DFT results

At the r2SCAN meta-GGA level, the (11-20) surface of Sr2IrZn (R3m) (6.5 Å film) shows a density of electronic states g(E) within roughly 0.2 eV on either side of the Fermi level of 0.682 states/eV per atom.
According to r2SCAN+SOC, the (110) surface of Ir3Pt (P4/mmm) (3.8 Å film) has a WF of 5.7 eV.
According to r2SCAN meta-GGA, TiAgF6 (P-1) has a maximum atom-resolved spin moment of 0.647 Bohr magnetons.
At the r2SCAN+rVV10 level, a neutral aluminum-on-nickel antisite defect (AlNi) in Co2NiAgAl4 (Cmmm, #65) (cell size N_atoms = 32) shows a density of electronic states g(E) within roughly 0.4 eV on either side of the Fermi level of 0.459 states/eV per atom.
At the HSE06 hybrid DFT level, the (010) surface of Cd3Hg2S5 (Imm2) (10.3 Å film) shows an electron affinity of 4.3 eV.
According to HSE12s, Ba3Hg10In (C2/m, #12) has a density of electronic states g(E) within roughly 0.4 eV on either side of the Fermi level of 0.443 states/eV per atom.
According to AM05, a (001)-oriented slab of Ni5SnAs2 (ca. 11 Å thick, in the ordered crystal's own setting, outermost As sites occupied by Bi) has a theoretical electronic band gap of 0.0 eV.
At the DFT (PBEsol) level, a neutral fluorine monovacancy (VF) (4-fold site) in Cs2KCdF6 (C2/m, #12) (cell size N_atoms = 30) shows a maximum host-atom displacement of 1.167 Å.
According to PBEsol+SOC, the (100) surface of EuTiO3Cl (C2/m, #12) (9.3 Å thin film) has a WF of 5.5 eV.
According to HSE06 hybrid DFT, Rb2IrF6 (Fm-3m) has a maximum atom-resolved spin moment of 0.788 Bohr magnetons.
At the DFT-LDA level, the (11-20) surface of AuAg3In (R3m, #160) (5.9 Å thin film) shows a WF of 4.5 eV.
According to r2SCAN+SOC, a neutral hafnium-on-antimony antisite defect (HfSb) (next to 3 Hf and 3 Zr) in HfZr3Sb2P2 (P3m1, #156) (cell size N_atoms = 32) has a density of electronic states g(E) within roughly 0.4 eV on either side of the Fermi level of 0.460 states/eV per atom.
At the DFT (PBEsol) level, Pd substituting for Au (next to 2 In, 4 Mg and 3 Y) in Mg2Y3Au3In (Cm) (1 in 9) shows a substitution energy E_sub of 0.1 eV.
According to HSE06 hybrid DFT, Lu2NbVO8 (I-4m2, #119) has a ΔHf of -3.2 eV atom⁻¹.
When DyRh2Si2 (I4/mmm) is measured, a = 4.022, c = 9.9 Å. At the DFT (PBEsol) level, DyRh2Si2 (I4/mmm, #139) shows an a-axis length of 4.018 Å, a unit-cell edge length c of 9.908 Å, a calculated density of 8.815 g/cm3, a mean nearest-neighbour distance of 2.517 Å and a minimum atomic pair distance r_min of 2.374 Å.
When ZrNI (Pmmn) is measured, a = 4.114, b = 3.724, c = 9.431 Å (on the paper's own axes) and the density is 5.31 g/cm³ (FeOCl type, X-ray density, X-ray powder diffraction). According to HSE06+D3, alpha-zirconium nitride iodide (Pmmn, #59) has an a-axis length of 3.723 Å, a cell length b of 4.090 Å, a unit-cell edge length c of 9.710 Å, a calculated density of 5.215 g/cm3, a mean nearest-neighbour distance of 2.411 Å and an average distance d_avg from I to the 2 nearest atoms of 2.958 Å.